Simulation summary

[r2SCAN+U] Sr2V3O9 [No. 9]: E_form = -2.85 eV/atom
[r²SCAN] MgBe2N2 [No. 164]: volume per atom = 7.6 A^3/atom [observed: volume = 7.70 Å³/atom (diffraction)]